First-principles data

revPBE+D3 run on scheelite-type zirconium orthogermanate finished: lattice constant a = 4.890 Å, lattice constant c = 10.614 Å; vs measured: a = 4.866, c = 10.55 Å
vdW-DF2 run on L12 YPt3 finished: lattice constant a = 4.263 Å; vs measured: a = 4.069 Å (X-ray diffraction)